HLE16 predicts that corundum-type indium oxide (+4.5% shear, axes [1-100] and [11-20]) has a CBM effective mass of 0.23 m₀. Experimentally, unstrained In2O3 (Ia-3) has an electron mass of 0.3 m_e (crystalline).

PBEsol gives Ti4Si3O (Cmmm, orthorhombic) an E_f of -0.9 eV atom⁻¹.

MS-PBEl gives Co2PtNi3 (R-3m, rhombohedral) (remark: doubtful: it includes the strain energy of another functional's geometry) an E_f of -0.1 eV atom⁻¹.

PBEsol predicts that SrCu2SnSb2 (P-3m1, trigonal) has a DOS near EF (about ±0.2 eV) of 0.178 states/eV per atom, a Voigt–Reuss–Hill shear modulus of 24.27 GPa, a VRH-averaged elastic modulus E of 63.74 GPa, a C11 of 109.0 GPa, a C12 of 60.20 GPa and a C13 of 40.45 GPa.

r2SCAN predicts that TiPt2Al4 (R-3m, rhombohedral) (biaxially strained by +1.5% in the (11-20) plane) has a mean atomic volume of 16 Å3/atom.

LDA predicts that Mg3Y3ZnSi2 (P-62m, hexagonal) has an E_f of -0.6 eV atom⁻¹.

HSE06 gives GaVO4 (Cmmm) (on the lattice of GaTaO4) a calculated VBM–CBM gap of 1.7 eV.

PBEsol gives strontium metatantalate (SrTa2O6) (P-31m, trigonal) (biaxially strained by +1.2% in the (10-10) plane) a mean atomic volume of 15 Å3/atom. In experiments on unstrained SrTa2O6 (Pnma), the volume is 13.12 Å³/atom (diffraction).

r2SCAN predicts that CrB-type zirconium monosilicide (+0.75% uniaxial deformation along [100]) has a mean atomic volume of 18 Å3/atom. In experiments on unstrained ZrSi (Cmcm), the volume is 17.49 Å³/atom (diffraction).

HSE06 gives Ag2CuSn2 (I4mm) a DOS near EF (about ±0.2 eV) of 0.304 states/eV per atom.

HSE06 predicts that Ba4Hf3TiO11 (P4mm) has an E_f of -3.2 eV atom⁻¹.

PET-OMat-S (machine-learned potential) gives Nb3W (Immm, orthorhombic) a mean atomic volume of 18 Å3/atom.

LDA (VWN) predicts that UGa (P-6m2) (remark: doubtful) has a max. atomic spin moment ms of 0.000 Bohr magnetons.

PET-OMat-S (machine-learned potential) predicts that Sc2TeS (R3m, rhombohedral) has an E_f of -1.5 eV atom⁻¹.

r2SCAN predicts that RuCoNi2 (Imm2, orthorhombic) (-1.5% uniaxial deformation along [001]) has a magnetic moment per atom of 1.0 Bohr magnetons per atom.

r²SCAN+D3(BJ) gives InAlS2Se (Cmc21, orthorhombic) an E_f of -1.0 eV atom⁻¹.